Q: What does DFT-LDA give for an atomically thin sheet of PbI2 (space group P3m1, #156) (4 layers thick)?
A: The valence band maximum below the vacuum level is 6.36 eV.

Q: What does GGA-PBEsol give for Pd3S2 (space group R32)?
A: The theoretical bandgap energy is 0.00 eV.

Q: What does GGA-PBEsol give for Ni substituting for Cu in Cu2CrGaO4 (space group C2/m) (1 in 8) (remark: doubtful)?
A: The theoretical widest band gap in the vicinity of the Fermi level is 0.404 eV.
In the lab, CuGa0.5Cr0.5O2 (alloy, rhombohedral delafossite, R-3m) shows an optical gap of 3.2 eV (film, 10 K, UV-Vis transmittance).

Task: estimate the DFT-LDA result for Ti4C2AsSe (space group P-6m2).
Answer: mean density of states in a window of roughly ±0.4 eV centred on E_F 0.490 states/eV per atom

Task: estimate the HISS result for the point defect P_i× in Zr3Pd4P4 (space group Immm, #71) (supercell of 33 atoms) (remark: doubtful: the cell, or its vacuum, may be too small for this result).
Answer: mean density of states in a window of roughly ±0.4 eV centred on E_F 0.265 states/eV per atom

Q: What does MACE-MPA-0 (machine-learned potential) give for the point defect Cr_Sn (site 2 of 3) in Sn3GeS3Se5 (space group P3m1, #156) (substituted fraction x = 1/12) (remark: doubtful: it includes the strain energy of another functional's geometry)?
A: The substitutional energy is -0.10 eV.

Q: What does HSE give for the point defect W_Ti in Ti2InGa (space group P4/mmm, #123) (substituted fraction x = 1/16)?
A: The mean density of states in a window of roughly ±0.4 eV centred on E_F is 0.445 states/eV per atom.

Task: estimate the r2SCAN+rVV10 result for Ge3Bi12Si2Te19 (space group P31m, #157) (intermediate pair) (remark: doubtful: the cell, or its vacuum, may be too small for this result).
Answer: pair interaction energy (negative = attractive) -0.750 eV

Task: estimate the DFT-LDA result for Mg2Hg2STe3 (space group Pm, #6) (remark: doubtful: it includes the strain energy of another functional's geometry).
Answer: ΔH_mix relative to Mg4STe3 (R3m) and Hg4STe3 (R3m) 6.566 meV/atom

Q: What does DFT-LDA give for an atomically thin sheet of ScOBr (space group Pmmn, #59) (2 layers thick)?
A: The EA is 4.32 eV.

Task: estimate the PET-MAD-S 1.6 (machine-learned potential) result for the point defect Li_Ge (site 1 of 2) in 4H-Ge (space group P63/mmc, #194) (substituted fraction x = 1/32).
Answer: substitutional energy 1.29 eV

Task: estimate the r²SCAN result for Ni3Cu4 (space group C2/m, #12).
Answer: volume 11.2 A^3/atom

Q: What does r2SCAN+D3(BJ) give for the (100) facet of Ga3Al2P5 (space group C2, #5) (t_film = 4.3 Å)?
A: The EA is 4.12 eV.

Task: estimate the DFT-LDA result for a sheet of LaAt3 (space group Cmcm) (1 layer).
Answer: valence band maximum below the vacuum level 5.64 eV

Task: estimate the r²SCAN result for the point defect Bi_Ge in melilite-type Ba2FeGe2O7 (substituted fraction x = 1/8).
Answer: unit-cell edge length a 8.466 Å, lattice parameter c 5.594 Å, average distance from the dopant site to its 4 nearest neighbors 2.191 Å and atomic volume change ΔΩ/Ω_0 0.979 %

Q: What does DFT-LDA give for the (100) facet of Au4InSi (space group P-1, #2) (t_film = 4.5 Å) (remark: doubtful)?
A: The mean density of states in a window of roughly ±0.2 eV centred on E_F is 0.366 states/eV per atom.